AuMg₂Ca (Cmcm, No. 63)
functional: DFT-r2SCAN
volume: 23.9 Å³ per atom

α-PbO₂
functional: r²SCAN+rVV10
volume: 13.5 Å³ per atom
measured: volume = 13.49 Å³/atom (diffraction)

SnCdK₂S₄ (Pc, No. 7)
functional: DFT-r2SCAN
volume: 28.7 Å³ per atom

CdBa₃ (Cmcm, No. 63)
functional: DFT-r2SCAN
volume: 52.5 Å³ per atom

Cs₂GeTeSe₂ (C2/m, No. 12)
functional: DFT-r2SCAN
volume: 41.2 Å³ per atom

Ca₂Si (Fm3̄m, No. 225)
functional: DFT-HSE06
volume: 30.8 Å³ per atom

LaGe₅ (Immm, No. 71)
functional: DFT-r2SCAN
volume: 21.2 Å³ per atom

CrLi₂O₃ (Immm, No. 71)
functional: DFT-HSE06
volume: 8.1 Å³ per atom

CsIF (I4/mmm, No. 139)
functional: DFT-r2SCAN
volume: 34.5 Å³ per atom

Th₂SiH₃ (P3̄m1, No. 164)
functional: DFT-r2SCAN
volume: 15.8 Å³ per atom

NaHSe (P2₁/m, No. 11)
functional: r²SCAN+rVV10
volume: 18.8 Å³ per atom

Ti₂Li₁₀Si₃O₁₅ (Cmc2₁, No. 36)
functional: DFT-r2SCAN
volume: 10.2 Å³ per atom

BaHAsO3 (P21/m)
functional: DFT-r2SCAN
volume: 15.0 Å³ per atom

GaCsCl₄ (Pnma, No. 62)
functional: r²SCAN+rVV10
volume: 31.4 Å³ per atom
measured: volume = 31.91 Å³/atom (diffraction)

PbAuNa₂ (F4̄3m, No. 216)
functional: DFT-r2SCAN
volume: 22.6 Å³ per atom

RhNbGe (F4̄3m, No. 216)
functional: DFT-r2SCAN
volume: 17.5 Å³ per atom

HgAg₂I₄ (P2₁, No. 4)
functional: DFT-r2SCAN
volume: 38.1 Å³ per atom
measured: HgAg2I4 (I-4): volume = 36.01 Å³/atom (diffraction)

Li₇PS₂ (P3m1, No. 156)
functional: DFT-PBE
volume: 14.9 Å³ per atom

cubic SnCsI₃ (Pm3̄m, No. 221)
functional: r²SCAN+rVV10
volume: 46.6 Å³ per atom
measured: SnCsI3 (Pnma): volume = 43.59 Å³/atom (300 K, diffraction)

MnNiTl₂O₆ (R3̄, No. 148)
functional: r²SCAN+U
volume: 11.1 Å³ per atom

PdP4S4 (P42/n)
functional: r²SCAN+rVV10
volume: 20.3 Å³ per atom

CsNdO2 (P63/mmc)
functional: DFT-r2SCAN
volume: 20.2 Å³ per atom
measured: volume = 20.03 Å³/atom (diffraction)

Sb₂Si₃O₉ (P6₃/m, No. 176)
functional: r²SCAN+rVV10
volume: 13.4 Å³ per atom

CaTiO3 (R3c)
functional: DFT-PBEsol
volume: 11.2 Å³ per atom
measured: CaTiO3 (Pnma): volume = 11.18 Å³/atom (diffraction)